DFT results

Compound & Space group & System & Method & Theoretical E_gap [eV] & observed \\
\hline
Sr2ZrPbO6 & P4/mmm, tetragonal & - & r²SCAN & 2.11 & - \\
Ba2PbHfO6 & Fm-3m, cubic & - & HSE06 & 3.92 & - \\
NaV2O5 & Cmcm, orthorhombic & - & GGA-PBEsol & 0.17 & NaV2O5 (Pmmn): optical gap = 0.9 eV (single crystal, 300 K, ellipsometry) \\
ordered W0.5Mo0.5O3 & Pc, monoclinic & shear strain of +1.2% between the [001] and [010] directions & HSE06@PBE & 3.38 & - \\
rutile SnO2 & P4_2/mnm, tetragonal & - & HSE06@PBE & 2.34 & band gap = 3.5 eV (approximate) \\
NbSe2Br2 & C2/m, monoclinic & - & r2SCAN+D3(BJ)-ATM & 0.87 & - \\
Au2CuInSn4 & Pmn2_1, orthorhombic & at a pressure of 1.5 GPa & LDA & 0.00 & - \\
CsCl-type AgZn & - & -1% axial strain in the [111] direction & PBE+SOC & 0.00 & unstrained AgZn (phase not stated): band gap = 0 eV (metallic, no gap) \\
CuAlCr4S8 & F-43m & -0.75% biaxial strain in the (001) plane & PBE0 & 2.20 & - \\
In2SbAs & P-4m2 & - & B3PW91 & 0.00 & InAs0.50Sb0.50 (alloy, zinc blende, F-43m): band gap = 0.11 eV (film, 5 K, magneto-infrared transmission) \\
Ta2PSbS2 & Cm, monoclinic & shear strain of +0.75% between the [010] and [100] directions & GGA-PBE & 0.00 & - \\
ordered Ga1.5Al0.5O3 & Cm, monoclinic & +0.75% axial strain in the [001] direction & GGA-PBE & 2.45 & Ga1.5Al0.5O3 (alloy, monoclinic beta, C2/m): band gap = 5.15 eV (film, XPS energy loss onset) \\
W2MoSi6 & C222, orthorhombic & biaxial ε_∥ = +1%, (001) plane & GGA-PBEsol & 0.00 & - \\
HfO2 & P42/nmc & - & PBE0@PBE & 7.20 & HfO2 (phase not stated): band gap = 6.0 eV (gate dielectric) \\
Ba2TiSnO6 & Fm-3m, cubic & - & HSE06 & 4.22 & - \\
Co2Ni2GeSi3 & Pm, monoclinic & - & rSCAN & 0.00 & - \\
AuIn3As2Se2 & P-4m2 & - & HSE06 & 0.00 & - \\
Bi2O2S & I4/mmm, tetragonal & cell parameters taken from Bi2O2Se & HSE06 & 1.48 & - \\
TaSi2C3 & P3m1, trigonal & biaxial ε_∥ = -0.5%, (0001) plane & r²SCAN & 0.00 & - \\
CdMnTe2 & Cm & +0.75% shear strain between [100] and [010] & HSEsol & 2.16 & unstrained CdMnTe2 (alloy, F-43m): band gap = 2.1 eV (293 K, optical absorption edge) \\
ordered Hf0.25Zr0.75O2 & R-3m, rhombohedral & at a pressure of 7.5 GPa & r²SCAN & 3.95 & - \\
MnFe4Ni11 & Cm & - & r²SCAN & 0.00 & - \\
Ti2CO & R-3m, rhombohedral & (11-20) biaxial strain, ε_∥ = +2%, ε_⊥ = 0 & LDA & 0.00 & - \\
ordered Sc0.5Al0.5N & R-3m, rhombohedral & - & PBE0 & 2.29 & - \\